Calculated properties

According to HSE06 hybrid DFT, Zn4B6O13 in I-43m, #217 has a calculated E_gap of 5.52 eV. In the lab, it shows a band gap of 5.71 eV (UV cutoff edge in transmission). At the r2SCAN+U level, NiCuO2 in C2/m, #12 shows a site magnetic moment (max.) of 1.65 μB, a magnetic polarization J of 0.00 T and an energy advantage of parallel spin alignment over the best alternative arrangement of -102 meV per magnetic atom. At the r2SCAN+U level, IrNiO4 in Cmmm, #65 shows a site magnetic moment (max.) of 1.60 μB, a magnetic polarization J of 0.00 T, an absolute value of the spin polarization at E_F of 0.00 % and an energy advantage of parallel spin alignment over the best alternative arrangement of -11 meV per magnetic atom. At the derived from AMSET without the carriers' screening of phonons (r2SCAN's bands fitted to HSE06's, with spin-orbit coupling), and from the phonons' Boltzmann equation (r2SCAN) level, MgSnP2 in I-42d shows a figure of merit zT at 600 K and optimal hole doping, with κ_l scaled from its 300 K value of 0.153. At the r2SCAN meta-GGA level, Sc3S4 in I-43d, #220 shows a cell volume per atom of 17.9 Å³ per atom. At the r2SCAN+D4 level, Nb2Te in P4/nmm, #129 shows a shear modulus G of 33 GPa and a Young modulus of 84 GPa. At the optB86b-vdW level, PtSbTe in P2_13, #198 shows a cell volume per atom of 24.0 Å³ per atom. According to r2SCAN meta-GGA, Cu2LaGe2(104) surface in I4/mmm, #139 has a surface energy per unit area of 1.13 J m⁻². According to optB86b-vdW, LiSbF6 (lithium hexafluoroantimonate(V)) in R-3, #148 has a volumetric mass density of 3.94 g cm⁻³ and a decomposition energy ΔE_d (compound minus competing phases) of -140 meV atom⁻¹. According to r2SCAN meta-GGA, PbSrTeO6 in P312, #149 has a heat of formation of -1.65 eV atom⁻¹. At the the Bethe-Salpeter equation (on r2SCAN's bands) level, beta-MgMoO4 in C2/m shows a BSE-calculated electron–hole binding energy of the lowest-lying spin-singlet exciton of 2.436 eV, an offset above S_1 of the lowest singlet exciton that is not optically dark of 212 meV and an exciton singlet–triplet splitting of 543.1 meV. At the r2SCAN meta-GGA level, Rh3YB2 in P6/mmm, #191 shows a B_0 of 225 GPa. According to Meep, on r2SCAN, B2 ruthenium monosilicide has a dense-line contrast of the mask of 99.8 % and a mask-induced best-focus difference between two pitches of 12.6 nm. At the DD-r2SCANH with spin-orbit coupling level, AlCu2BS4 in I-4, #82 shows an E_g^dir − E_g (DD-r2SCANH) of 0.00 eV. According to r2SCAN meta-GGA, GaCdON in Pmc2_1, #26 has a heat of formation of -0.82 eV atom⁻¹. At the Boltzmann equation in r2SCAN level, SnMg2GeN4 in Pmn2_1, #31 shows a wave-like tunneling fraction of the lattice thermal conductivity at 300 K from the Boltzmann transport equation with r2SCAN of 0.33 %, a max-to-min anisotropy ratio of the phonon thermal conductivity at 300 K from r²SCAN BTE calculations of 1.40, a smallest principal value of the lattice thermal conductivity tensor at 300 K from the Boltzmann transport equation with r²SCAN of 42.19 W/mK, an average phonon broadening relative to mode frequency at 300 K from the BTE with the r2SCAN functional of 0.39 % and a lattice thermal conductivity (κ_xx + κ_yy + κ_zz)/3 at 300 K (r2SCAN, BTE) of 51.97 W/mK.